At the PBE level, Ti₂MoWGe₄Si₄ (space group C2, monoclinic) shows a density of states within about 0.4 eV of the Fermi energy of 0.384 states/eV per atom.
At the r2SCAN level, NiAl₅ (space group P2/m, monoclinic) shows a density of states within about 0.4 eV of the Fermi energy of 0.349 states/eV per atom.
According to LDA, TiNb₃Li₄ (space group R3̄m, rhombohedral) ((111) biaxial strain, ε_∥ = -1%) has a density of states within about 0.4 eV of the Fermi energy of 0.651 states/eV per atom.
According to PBE, Zn substituting for In in InBP2 (space group R3m) (25% Zn) has a density of states within about 0.4 eV of the Fermi energy of 0.140 states/eV per atom.
At the r2SCAN level, iron at the cobalt position in CoNiAl₂ (space group Fm3̄m, cubic) (1/8 substitution) shows a density of states within about 0.4 eV of the Fermi energy of 0.269 states/eV per atom, a degree of spin polarisation around E_F of 22.82 %, a total spin moment m_s of the cell of 9.45 Bohr magnetons and a largest single-site spin moment (m_max) of 1.111 Bohr magnetons.
According to PBEsol, a neutral vacancy on the aluminum sublattice (site 1 of 3) in Ti₆GaAl₅ (space group C2/m, monoclinic) (36-atom supercell) has a density of states within about 0.4 eV of the Fermi energy of 0.894 states/eV per atom.
At the PBE level, a neutral vacancy on the lanthanum sublattice (site 2 of 3) in LaY (space group R3m, rhombohedral) (24-atom supercell) shows a density of states within about 0.4 eV of the Fermi energy of 1.641 states/eV per atom.
According to GFN1-xTB (tight binding), As substituting for S (site 2 of 4) in NbMoS4 (space group P-3m1) (4.17% As) (remark: doubtful: it relaxed to a cell whose proportions differ from the given one's by over 8%) has a density of states within about 0.4 eV of the Fermi energy of 0.578 states/eV per atom.
According to r2SCAN, hafnium at the tantalum position (next to 8 Ta) in Ta₂W (space group P4/mmm, tetragonal) (1/16 substitution) has a density of states within about 0.4 eV of the Fermi energy of 0.896 states/eV per atom.
According to PBE, BaCaAl7Ga (space group P2) has a density of states within about 0.4 eV of the Fermi energy of 0.283 states/eV per atom and a BaCaAl₈–BaCaGa₈ mixing energy (Cmmm endmembers as reference) of 5.902 meV atom⁻¹.
At the PBE level, a substitutional zinc impurity in Ni (space group Fm3̄m, cubic) (1/27 substitution) shows a density of states within about 0.4 eV of the Fermi energy of 1.486 states/eV per atom, a degree of spin polarisation around E_F of -65.81 %, a total spin moment m_s of the cell of 15.94 Bohr magnetons and a largest single-site spin moment (m_max) of 0.700 Bohr magnetons.
According to r2SCAN, Mg substituting for Si (next to 1 Ge and 3 Si) in Si2CGe (space group R3m) (1 in 14) has a density of states within about 0.4 eV of the Fermi energy of 0.123 states/eV per atom.
At the PBE+D3(BJ) level, BiVC2 (space group P3m1) shows a density of states within about 0.4 eV of the Fermi energy of 0.478 states/eV per atom.
At the LDA level, neutral tellurium on the selenium site in Mn₃SeTe₂ (space group P3̄m1, trigonal) (24-atom supercell) shows a density of states within about 0.4 eV of the Fermi energy of 0.818 states/eV per atom, a degree of spin polarisation around E_F of -43.27 %, a total spin moment m_s of the cell of 49.79 Bohr magnetons and a largest single-site spin moment (m_max) of 3.957 Bohr magnetons.
At the r²SCAN+rVV10 level, C15 TaV2 (space group Fd-3m) (remark: doubtful) shows a density of states within about 0.4 eV of the Fermi energy of 0.995 states/eV per atom.
At the PBE+D3 level, a neutral Li-on-Hg antisite in LiHg2Bi (space group Fm-3m) (32-atom cell) shows a density of states within about 0.4 eV of the Fermi energy of 0.326 states/eV per atom.
At the PBE level, PdCuSi₂Ge₂ (space group R3m, rhombohedral) shows a density of states within about 0.4 eV of the Fermi energy of 0.350 states/eV per atom.
At the RPBE level, arsenic at the germanium position in GeSi₄C (space group P3m1, trigonal) (1/4 substitution) shows a density of states within about 0.4 eV of the Fermi energy of 0.154 states/eV per atom.
At the PBEsol level, LiPd6Cd (space group P4/mmm) shows a density of states within about 0.4 eV of the Fermi energy of 0.835 states/eV per atom.
At the LAK level, Rh (space group Cmcm, orthorhombic) shows a density of states within about 0.4 eV of the Fermi energy of 1.688 states/eV per atom.
According to RPBE, HfTaZr₂Fe₈ (space group P3m1, trigonal) has a density of states within about 0.4 eV of the Fermi energy of 1.030 states/eV per atom, a degree of spin polarisation around E_F of -11.39 % and a largest single-site spin moment (m_max) of 1.668 Bohr magnetons.
At the r2SCAN level, TiTaGe₂Si₂ (space group C2, monoclinic) shows a density of states within about 0.4 eV of the Fermi energy of 0.302 states/eV per atom.
According to r2SCAN, a neutral V-on-Si antisite (site 1 of 2) in VTi3Si4 (space group Pmmm) (32-atom cell) has a density of states within about 0.4 eV of the Fermi energy of 0.624 states/eV per atom.
According to PBE, niobium at the rhenium position in ReO₃ (space group P6₃22, hexagonal) (+1.5% (0001) epitaxial strain, dopant fraction 1/6) has a density of states within about 0.4 eV of the Fermi energy of 0.251 states/eV per atom.
At the LDA level, Co₂NiSi₆ (space group I4/mmm, tetragonal) shows a density of states within about 0.4 eV of the Fermi energy of 0.252 states/eV per atom.
According to PBEsol, B substituting for C (site 5 of 5) in Ge3Si5C5Sn3 (space group Pm) (10% B) has a density of states within about 0.4 eV of the Fermi energy of 0.144 states/eV per atom.
At the r2SCAN level, oxygen at the nitrogen position in TiTaCN (space group R3m, rhombohedral) (x_O = 25%) shows a density of states within about 0.4 eV of the Fermi energy of 0.300 states/eV per atom.
At the PBE level, a neutral vacancy on the gold sublattice in Cu₅AuSn₂ (space group Amm2, orthorhombic) (32-atom supercell) shows a density of states within about 0.4 eV of the Fermi energy of 0.304 states/eV per atom.
According to LDA, Hf₅CN₄ (space group I4/m, tetragonal) has a density of states within about 0.4 eV of the Fermi energy of 0.278 states/eV per atom.
According to AM05, Heusler VMn2Al (space group Fm-3m) (remark: doubtful) has a density of states within about 0.4 eV of the Fermi energy of 0.725 states/eV per atom, a degree of spin polarisation around E_F of -75.77 % and a largest single-site spin moment (m_max) of 1.357 Bohr magnetons. In the lab, it shows an ordered moment of 1.5 μB (for Mn, give or take 0.3, by neutron diffraction).
At the PBE level, a (111)-oriented surface of pyrite-type PdSb₂ (d_slab = 3.7 Å) shows a density of states within about 0.4 eV of the Fermi energy of 0.290 states/eV per atom.
At the r2SCAN level, NiZnSe₂ (space group R3̄m, rhombohedral) (-1.6% biaxial epitaxial strain on (0001), i.e. {111} referred to the cubic parent cell) shows a density of states within about 0.4 eV of the Fermi energy of 0.606 states/eV per atom.